## TiW3 (P2/m)
hybrid DFT (HSE06) results
calculated bandgap: 0.0 eV

## Mg5PdAl (P4/mmm), on the lattice of Mg5PdIn
hybrid DFT (HSE06) results
calculated bandgap: 0.0 eV

## ordered Mg0.125Cd0.875S0.125Se0.875 (P3m1)
DFT (PBEsol) results
calculated bandgap: 0.7 eV

## CdAlAsS (R3m)
DFT (LDA) results
calculated bandgap: 1.2 eV

## AgAlSiSe4 (I-4)
DFT (PBEsol) results
calculated bandgap: 1.8 eV

## Sr5CaAs4P2 (Amm2)
HISS+SOC results
calculated bandgap: 0.9 eV

## SrH2PbO2BrCl (Cm), +3% uniaxial strain along [100], other dimensions held
DFT (PBEsol) results
calculated bandgap: 3.2 eV

## Na3AgCl3Br (Pm-3m)
AM05 results
calculated bandgap: 1.7 eV

## SnPbSi2O8 (Cmmm), using the SnGeSi2O8 cell parameters
LMBJ results
calculated bandgap: 4.0 eV

## GaAl2N3 (P-3m1), at 4 GPa
B3PW91 results
calculated bandgap: 4.8 eV
experiment: GaAl2N3 (alloy, P63mc): band gap 4.87 eV (film, optical transmittance and reflectance)

## Sb2STe2 (C2/m)
HSE06+D3(BJ) results
calculated bandgap: 0.5 eV

## InAl2N3 (P3m1), +1% uniaxial deformation along [0001]
hybrid DFT (HSE06) results
calculated bandgap: 2.2 eV